With PBEsol, we obtain for FeRhNi2 [P3m1] (remark: doubtful: it includes the strain energy of another functional's geometry) a formation energy from the elements of 0.1 eV atom⁻¹.
With LDA, we obtain for TiSiO<sub>4</sub> [Cmmm, no. 65] (+1.5% isotropic strain within the (001) plane) a d<sub>max</sub> from Si to its first coordination shell of 1.826 Å and a perpendicular strain ε<sub>⊥</sub> along the (001) normal of -0.820 %.
With PBEsol, we obtain for Ca2AuN [Fm-3m] (at 5 GPa) a computed energy band gap of 0.2 eV.
With WC, we obtain for Ag<sub>2</sub>CO<sub>3</sub> [P2<sub>1</sub>/m, no. 11] (uniaxial [010] strain of -0.8%) an average electron effective mass of 0.79 m0.
With PET-OMAD-S (machine-learned potential), we obtain for CuNi<sub>4</sub>FeS<sub>8</sub> [F-43m, no. 216] (uniaxially strained by +2% along [111], zero transverse strain) an energy relative to the unstrained structure of 3.293 meV atom⁻¹ and a uniaxial stress (tension positive) of 3.601 GPa.
With PBE, we obtain for zinc-blende ZrC a formation energy from the elements of -0.3 eV atom⁻¹. Experiment gives ZrC (Fm-3m) a formation enthalpy of -48.5 kcal/mol (298 K).
Calculations on YFe<sub>5</sub> [P6/mmm, no. 191] (-2% isotropic strain within the (0001) plane) with PBEsol yield a net magnetic moment μ of 1.4 μB/atom.
Calculations on LaGdV<sub>2</sub>O<sub>6</sub> [P4/mmm, no. 123] with PBE+U (remark: not the ground state) yield a computed energy band gap of 0.0 eV.
Calculations on Ba<sub>2</sub>ZrTiO<sub>6</sub> [P4/mmm, no. 123] (-2.25% biaxial strain in (001), no Poisson relaxation) with rigid-ion Morse (force field) yield an energy relative to the unstrained structure of 19.34 meV atom⁻¹ and a mean biaxial stress (tension positive) of -10.69 GPa.
With PBEsol, we obtain for Cs<sub>2</sub>NaLaCl<sub>6</sub> [P4/mmm, no. 123] a computed energy band gap of 3.8 eV.
Calculations on ZrMoN<sub>2</sub> [P-3m1, no. 164] (+3% isotropic strain within the (11-20) plane) with LDA (remark: doubtful) yield an average electron speed at the Fermi level of 3.182 10⁵ m/s.
With non-SCC DFTB (tight binding), we obtain for beta-cristobalite SiO<sub>2</sub> [Fd-3m, no. 227] (uniaxial [001] strain of -1.2%) an atomic volume of 16 Å³ per atom. Measurements on unstrained SiO2 (Fd-3m) find a volume of 15.04 Å³/atom (diffraction).
With LDA, we obtain for a sheet of PbS a valence band maximum below the vacuum level of 4.5 eV.
Calculations on Mg<sub>6</sub>S<sub>3</sub>Te<sub>2</sub>Se [P31m, no. 157] with PBE yield a G<sub>H</sub> of 15.74 GPa, a polycrystalline Young's modulus (Hill) of 42.18 GPa, an elastic tensor component C<sub>11</sub> of 67.07 GPa, an elastic tensor component C<sub>12</sub> of 35.31 GPa and an elastic tensor component C<sub>13</sub> of 30.48 GPa.
Calculations on LaLuO<sub>3</sub> [P3m1, no. 156] (+0.5% isotropic strain within the (0001) plane) with MACE-MPA-0 (machine-learned potential) yield an atomic volume of 15 Å³ per atom.
Calculations on TiSn3O8 [Immm] (-3% uniaxial strain along [100]) with rigid-ion Morse (force field) yield an energy relative to the unstrained structure of 12.46 meV atom⁻¹ and a uniaxial stress (tension positive) of -11.63 GPa.
With PBEsol, we obtain for zinc-blende SiC (uniaxial [001] strain of -2.4%) an ε(0) of 10. In the lab, unstrained SiC (3C, F-43m) shows a static permittivity of 10.
Calculations on cubic Hf2SrBaO6 [Fm-3m] (under biaxial strain of +1% in the (111) plane) with PBE yield an atomic volume of 15 Å³ per atom.
Calculations on Hf<sub>2</sub>Mo<sub>2</sub>C<sub>3</sub>N [R3m, no. 160] with LDA yield a computed energy band gap of 0.0 eV.
With MACE-MPA-0 (machine-learned potential), we obtain for TaNb<sub>2</sub>VC<sub>2</sub> [Cm, no. 8] a formation energy from the elements of -0.5 eV atom⁻¹.
With HSE06, we obtain for orthorhombic BaTiO<sub>3</sub> (+2% isotropic strain within the (010) plane) a computed smallest valence-to-conduction band gap at the same k-point of 4.058 eV. When unstrained BaTiO3 (tetragonal, P4mm) is measured, the smallest direct gap is 3.05 eV (single crystal, 298 K, from k^2 extrapolation, optical absorption edge).
With r²SCAN, we obtain for NaV<sub>6</sub>CuO<sub>12</sub> [P2, no. 3] a highest spin moment of any atom of 1.700 Bohr magnetons.
Calculations on NbTiV<sub>2</sub>O<sub>8</sub> [Imm2, no. 44] with LDA yield a density of electronic states g(E) within roughly 0.4 eV on either side of the Fermi level of 0.418 states/eV per atom, a near-E<sub>F</sub> spin polarization of 55.34 % and a highest spin moment of any atom of 0.975 Bohr magnetons.
Calculations on rock-salt TiN [Fm-3m, no. 225] with PBEsol yield an atomic volume of 9 Å³ per atom. Measurements on TiN (Fm-3m) find a volume of 9.51 Å³/atom (diffraction).